Simulation summary

BiNbO4 (space group P2/c), fixed InNbO4 cell; PBEsol (remark: without LO-TO splitting); maximum zone-center phonon frequency (no LO-TO splitting) 790 cm^-1 [experiment: unstrained BiNbO4 (Pnna): highest zone-centre phonon = 894 cm⁻¹ (powder, Raman scattering at room temperature)]